Calculated properties

Q: What does r2SCAN give for orthorhombic Al4As3Bi in Amm2?
A: The average volume per atom is 25.0 Å3/atom.

Task: estimate the rSCAN result for TiNiGe in P4/nmm.
Answer: N(E) within ~0.2 eV of EF 0.460 states/eV per atom

Task: estimate the PBEsol result for trigonal CdPbTeO6 in P312 (remark: without LO-TO splitting).
Answer: highest optical phonon frequency at Γ 641 cm⁻¹

Q: What does CHGNet 0.3.0 (machine-learned potential) give for L12 TiIr3 in Pm-3m (at 5 GPa) (remark: without LO-TO splitting)?
A: The highest optical phonon frequency at Γ is 156 cm⁻¹.

Task: estimate the PET-OMat-S (machine-learned potential) result for tetragonal Zn8SeTe7 in P-4m2 (remark: without LO-TO splitting).
Answer: highest optical phonon frequency at Γ 184 cm⁻¹

Q: What does optB86b-vdW give for Rb4AuBr3 in Cmmm (remark: doubtful: it includes the strain energy of another functional's geometry)?
A: The E_form is -1.57 eV/atom.

Task: estimate the PBEsol result for orthorhombic TaVN2 in Pmn21.
Answer: softest optical mode frequency at q = 0 (negative if unstable) 92.74 cm⁻¹

Task: estimate the rev-vdW-DF2 result for monoclinic Ca2Ge2TeSe3 in Pm.
Answer: average volume per atom 26.3 Å3/atom

Q: What does HSE06 give for monoclinic MgGeN2O8 in C2/m?
A: The calculated band gap is 3.89 eV.

Task: estimate the mTASK result for rhombohedral CsNbO3 in R3m.
Answer: calculated Eg (direct) 4.780 eV

Q: What does HSE06 give for rhombohedral Cd3Zn2S4Se in R3m?
A: The average volume per atom is 23.8 Å3/atom.

Q: What does HSE06 give for orthorhombic Sn3Pb2Si3 in Amm2 (at 2 GPa)?
A: The N(E) within ~0.2 eV of EF is 0.055 states/eV per atom.

Task: estimate the r2SCAN result for monoclinic MgCd4ZnO6 in Pm.
Answer: average volume per atom 18.0 Å3/atom

Task: estimate the WC result for cubic TiRuNiAl in F-43m.
Answer: N(E) within ~0.2 eV of EF 0.734 states/eV per atom and ⟨vF⟩ 3.286 10⁵ m/s

Task: estimate the PBEsol result for orthorhombic Ta3N5.
Answer: E_form -1.15 eV/atom
Measurements on Ta3N5 (Cmcm) find a formation enthalpy of -849.8 kJ/mol (powder, high-temperature oxide melt drop solution calorimetry).

Q: What does r2SCAN give for NaRhSSe in R3m?
A: The calculated band gap is 0.93 eV.

Q: What does PET-MAD-S 1.6+D3(BJ) (machine-learned potential) give for orthorhombic BaCaBeSb2 in Cmc21 (at 1 GPa)?
A: The softest optical mode frequency at q = 0 (negative if unstable) is 58.08 cm⁻¹.

Task: estimate the PBEsol result for tetragonal Cu2ZnSnSe4 in I-42m (-0.8% uniaxial strain along [110]) (remark: without LO-TO splitting).
Answer: highest optical phonon frequency at Γ 224 cm⁻¹
When unstrained Cu2ZnSnSe4 (I-4) is measured, the highest zone-centre phonon is 236 cm⁻¹ (powder, Raman).

Q: What does M08-SO give for monoclinic CoSn2I6 in C2/m (on the lattice of CoPb2I6)?
A: The total magnetic moment per atom is 0.33 μB/atom.

Q: What does MS2 give for AlB2-type MnB2 in P6/mmm (+0.75% uniaxial strain along [1-100])?
A: The total magnetic moment per atom is 0.00 μB/atom.
In experiments on unstrained MnB2 (P6/mmm), the saturation moment per atom is 0.19 μB (per Mn atom, corrected for Mn3B4 impurity).

Q: What does Stillinger-Weber (force field) give for monoclinic Hg3Zn3Se4Te2 in Cm?
A: The average volume per atom is 27.2 Å3/atom.

Task: estimate the optB88-vdW+U result for orthorhombic CrGaS3 in Cmc21.
Answer: calculated band gap 1.08 eV

Q: What does HSE06 give for RuCoNiAl3 in P4mm (+2% biaxial strain in the (110) plane)?
A: The softest optical mode frequency at q = 0 (negative if unstable) is 124.1 cm⁻¹.

Task: estimate the PET-OMat-S (machine-learned potential) result for Ti4TaIr3 in I4/mmm.
Answer: E_form -0.70 eV/atom

Task: estimate the LDA result for hcp Zn in P63/mmc (started as hcp).
Answer: N(E) within ~0.2 eV of EF 0.186 states/eV per atom, ⟨vF⟩ 14.44 10⁵ m/s, Drude ħω_p (rms average over x, y and z) 9.221 eV, ab-plane unscreened plasma frequency 8.620 eV, c-axis unscreened plasma energy 10.32 eV and orientationally averaged ρλ figure of merit 9.135 10⁻¹⁶ Ω m²
In the lab, it shows a plasma energy of 10.01 eV and a plasma energy of 10 eV.

Q: What does PBEsol give for tetragonal TiTaNbAl5 in P4/mmm?
A: The softest optical mode frequency at q = 0 (negative if unstable) is 136.1 cm⁻¹, the phonon-limited in-plane resistivity ρab at 300 K is 14.67 μΩ-cm, the c-axis resistivity due to electron-phonon scattering at 300 K is 36.82 μΩ-cm, the dimensionless electron–phonon coupling λel-ph is 0.198 and the mean free path of electrons at 300 K is 13.76 nm.

Q: What does PET-OMAD-S (machine-learned potential) give for Sc2SiGe in Pm?
A: The average volume per atom is 18.1 Å3/atom.

Task: estimate the r2SCAN result for Mg3TaN3 in Cmcm (-2% biaxial strain in the (100) plane).
Answer: E_strain 4.377 meV/atom and mean in-plane normal stress in the tension-positive convention -2.743 GPa

Q: What does N12 give for rhombohedral LuInTe2 in R3m (remark: without LO-TO splitting)?
A: The highest optical phonon frequency at Γ is 140 cm⁻¹.

Task: estimate the TASK result for Li2Ta2SeS3 in P3m1 (-0.75% uniaxial strain along [1-100]).
Answer: calculated Eg (direct) 1.575 eV

Task: estimate the PBEsol result for Nb2AlMo in P4/mmm.
Answer: bulk modulus 183 GPa

Task: estimate the PET-OMAD-S (machine-learned potential) result for rhombohedral Ta2W3 in R-3m.
Answer: E_form -0.07 eV/atom